Simulation summary

| formula | symmetry | case | method | remark | result | experimental value |
|---|---|---|---|---|---|---|
| beta-gallia | C2/m, no. 12 | Ta incorporated on the Ga sublattice (4-fold site), substitution level 1/16 | r2SCAN0 | doubtful: the cell isn't fully relaxed | calculated largest spacing between adjacent energy levels near the Fermi level 4.460 eV; calculated energy separation between the highest filled and lowest empty states 0.000 eV; cell spin magnetic moment 0.250 Bohr magnetons; largest on-site spin moment 0.127 Bohr magnetons | undoped Ga2O3 (β, C2/m): band gap = 4.6 eV |
| ordered Sc$_{0.625}$In$_{0.375}$N | Pmmm, no. 47 | neutral missing In atom (site 3 of 3), 32-atom supercell | LDA | doubtful: the moment doesn't fit the electron count, so bands are partly filled on this k-mesh | calculated largest spacing between adjacent energy levels near the Fermi level 0.659 eV; calculated energy separation between the highest filled and lowest empty states 0.000 eV | - |
| Cs3 Mn1 O3 | P1, no. 1 | - | M06-SX | - | calculated largest spacing between adjacent energy levels near the Fermi level 3.224 eV; calculated energy separation between the highest filled and lowest empty states 3.224 eV; largest on-site spin moment 3.686 Bohr magnetons | - |
| Sc3InAl4N8 | Cm | Sn substituting for Al (site 4 of 4), 1 in 8 | PBEsol | - | calculated largest spacing between adjacent energy levels near the Fermi level 1.300 eV; calculated energy separation between the highest filled and lowest empty states 0.000 eV | - |
| CdZnSSe | Pm | neutral Se vacancy (site 1 of 4), 32-atom cell | HSE06 | - | calculated largest spacing between adjacent energy levels near the Fermi level 1.867 eV; calculated energy separation between the highest filled and lowest empty states 1.867 eV | Cd0.5Zn0.5S0.5Se0.5 (wurtzite, P63mc): band gap = 2.45 eV (film, 300 K, optical transmission) |
| Bi1 Ni2 Sb1 Sc2 | R3m, no. 160 | Se incorporated on the Sb sublattice, 25% Se doping | LDA | - | calculated largest spacing between adjacent energy levels near the Fermi level 0.267 eV; calculated energy separation between the highest filled and lowest empty states 0.000 eV | - |
| rutile germanium oxide | P4$_{2}$/mnm, no. 136 | Mg incorporated on the Ge sublattice, substitution level 1/8 | r2SCAN | doubtful: the moment doesn't fit the electron count, so bands are partly filled on this k-mesh | calculated largest spacing between adjacent energy levels near the Fermi level 2.482 eV; calculated energy separation between the highest filled and lowest empty states 0.000 eV | undoped GeO2 (rutile, P42/mnm): band gap = 4.68 eV |
| Cs2Li2ThSe4 | C2/m | neutral Li vacancy, 27-atom cell | HSE06 | - | calculated largest spacing between adjacent energy levels near the Fermi level 2.440 eV; calculated energy separation between the highest filled and lowest empty states 0.059 eV; cell spin magnetic moment 1 Bohr magnetons; largest on-site spin moment 0.227 Bohr magnetons | - |
| Al1 K1 S2 | C2, no. 5 | - | HSE06 | - | calculated largest spacing between adjacent energy levels near the Fermi level 4.332 eV; calculated energy separation between the highest filled and lowest empty states 4.332 eV | - |
| NaAlPO4F | C2/c | neutral Al-on-P antisite, 48-atom cell | TM | - | calculated largest spacing between adjacent energy levels near the Fermi level 5.055 eV; calculated energy separation between the highest filled and lowest empty states 0.292 eV | - |
| W2Mo3S4Se6 | Cm | neutral Se-on-W antisite (next to 2 S and 4 Se), 30-atom cell | HSE06+D3(BJ) | - | calculated largest spacing between adjacent energy levels near the Fermi level 0.503 eV; calculated energy separation between the highest filled and lowest empty states 0.448 eV | - |
| double perovskite strontium aluminum tantalate | Fm$\bar{3}$m, no. 225 | In incorporated on the Sr sublattice, substitution level 1/8 | HSE06 | - | calculated largest spacing between adjacent energy levels near the Fermi level 2.266 eV; calculated energy separation between the highest filled and lowest empty states 1.165 eV; cell spin magnetic moment 1 Bohr magnetons; largest on-site spin moment 0.491 Bohr magnetons | - |
| ordered Mg$_{0.25}$Cd$_{0.25}$Hg$_{0.5}$Se | P3m1, no. 156 | neutral interstitial O atom, 32-atom supercell | LAK | - | calculated largest spacing between adjacent energy levels near the Fermi level 0.576 eV; calculated energy separation between the highest filled and lowest empty states 0.576 eV | - |
| Pt1 S1 Se3 Zr1 | Pm, no. 6 | neutral Pt on the Zr site, 24-atom supercell | GW (G0W0@HSE06) | - | calculated largest spacing between adjacent energy levels near the Fermi level 1.197 eV; calculated energy separation between the highest filled and lowest empty states 1.197 eV | - |
| RuAl3 | P42/mnm | Si substituting for Al (9-fold site), 1 in 24 | M06-SX | - | calculated largest spacing between adjacent energy levels near the Fermi level 0.367 eV; calculated energy separation between the highest filled and lowest empty states 0.000 eV | - |
| S5 Se1 Te1 Zn7 | R3m, no. 160 | - | HSE06 | - | calculated largest spacing between adjacent energy levels near the Fermi level 1.202 eV; calculated energy separation between the highest filled and lowest empty states 1.202 eV | - |
| Cu1 F6 Ni1 Sr1 | C2, no. 5 | - | PBEsol | - | calculated largest spacing between adjacent energy levels near the Fermi level 1.221 eV; calculated energy separation between the highest filled and lowest empty states 0.212 eV | - |
| Cl2 Pd1 Se6 | P2$_{1}$/c, no. 14 | neutral missing Se atom (site 3 of 3), 36-atom supercell | r2SCAN | - | calculated largest spacing between adjacent energy levels near the Fermi level 0.939 eV; calculated energy separation between the highest filled and lowest empty states 0.939 eV | - |
| Sc2I3 | C2/m | Ti substituting for Sc (4-fold site), 25% Ti | HSE06+D3(BJ) | - | calculated largest spacing between adjacent energy levels near the Fermi level 0.854 eV; calculated energy separation between the highest filled and lowest empty states 0.854 eV; cell spin magnetic moment 1 Bohr magnetons; largest on-site spin moment 1.048 Bohr magnetons | - |
| SO$_{3}$ (sulfuric anhydride) | P2$_{1}$/c, no. 14 | Ni incorporated on the S sublattice, substitution level 1/8 | HSE06 | - | calculated largest spacing between adjacent energy levels near the Fermi level 3.880 eV; calculated energy separation between the highest filled and lowest empty states 2.267 eV; cell spin magnetic moment 2 Bohr magnetons; largest on-site spin moment 0.868 Bohr magnetons | - |
| Ba3 Na1 O6 Sb1 | R$\bar{3}$c, no. 167 | neutral Na on the Ba site, 44-atom supercell | PBEsol | - | calculated largest spacing between adjacent energy levels near the Fermi level 3.038 eV; calculated energy separation between the highest filled and lowest empty states 0.000 eV | - |
| B-niobia | - | Sc incorporated on the Nb sublattice, substitution level 1/8 | DD-RSH-CAM | - | calculated largest spacing between adjacent energy levels near the Fermi level 3.418 eV; calculated energy separation between the highest filled and lowest empty states 3.418 eV; cell spin magnetic moment 2 Bohr magnetons; largest on-site spin moment 0.874 Bohr magnetons | undoped Nb2O5 (phase not stated): band gap = 3.4 eV (approximate) |
| two-layer pseudowollastonite (calcium metasilicate) | - | - | r2SCAN | - | calculated largest spacing between adjacent energy levels near the Fermi level 5.455 eV; calculated energy separation between the highest filled and lowest empty states 5.455 eV | - |
| β-strontium cyanamide | - | - | N12-SX | - | calculated largest spacing between adjacent energy levels near the Fermi level 4.374 eV; calculated energy separation between the highest filled and lowest empty states 4.374 eV | - |